* ScZrMo₄ (space group F4̄3m): SOGGA V/N 17.6 Å3/atom
* hcp Al: vdW-DF2 V/N 17.6 Å3/atom; vs measured: Al (Fm-3m): volume 16.41 Å³/atom (diffraction)
* Hf₂ZrS₆ (space group Cm): PET-MAD-S 1.6 (machine-learned potential) V/N 22.7 Å3/atom
* In2Al3As5 (space group I-4m2), at 1 GPa: rMS-RPBEl V/N 25.2 Å3/atom
* VCr₃ (space group Fm3̄m): PET-OMAD-S (machine-learned potential) V/N 11.5 Å3/atom
* Ca₃Al₂As₄ (space group C2/c): DFT-r2SCAN V/N 24.2 Å3/atom
* HfTi₂AlB (space group P4/mmm): BEEF-vdW V/N 16.7 Å3/atom
* LaOsSi3 (space group I4mm): SCAN+rVV10 V/N 18.0 Å3/atom
* IrAl5 (space group I4/mcm): DFT-r2SCAN V/N 16.6 Å3/atom
* Sr₂Ge₄Sb₃As (space group Cm): DFT-HSE06 V/N 27.3 Å3/atom
* Cd₄ZnS₃Te₂ (space group R3m): SevenNet-0+D3(BJ) (machine-learned potential) V/N 27.4 Å3/atom
* Rb₂ZnCl₂Br₂ (space group I4/mmm): DFT-r2SCAN V/N 30.2 Å3/atom
* Hf₂S (space group P6₃/mmc), -2.4% (101̄0) biaxial strain: MACE-MPA-0 (machine-learned potential) V/N 19.0 Å3/atom
* Ta₂Rh₂In (space group I4/mmm): BEEF-vdW V/N 17.4 Å3/atom
* PtNiGe₂Si₂ (space group R3̄m): DFT-PBEsol V/N 15.6 Å3/atom
* Ga₂AlBAs₄ (space group P4̄2m): DFT (LDA) V/N 19.6 Å3/atom
* CaRh₂TlSi (space group I4mm), external pressure of 5 GPa: DFT-HSE06 V/N 18.5 Å3/atom
* Si₅GeSn₄ (space group R3m): DFT-PBEsol V/N 25.8 Å3/atom
* InGaAl₂N₄ (space group P4̄2m), +2.4% (110) biaxial strain: DFT-PBEsol V/N 12.2 Å3/atom
* GeSi₅ (space group Imm2), -0.75% axial strain in the [010] direction: DFT-PBEsol V/N 20.4 Å3/atom
* Cd3Hg2S4Te (space group Imm2), +1.5% biaxial strain in the (100) plane: DFT-PBEsol V/N 27.0 Å3/atom
* Ca2Au2PSb (space group P3m1), at 1 GPa: HSEsol+SOC V/N 22.1 Å3/atom
* PdSnS4 (space group C2/m): DFT (LDA) V/N 19.3 Å3/atom
* VMoN2 (space group P-3m1): optB88-vdW V/N 9.4 Å3/atom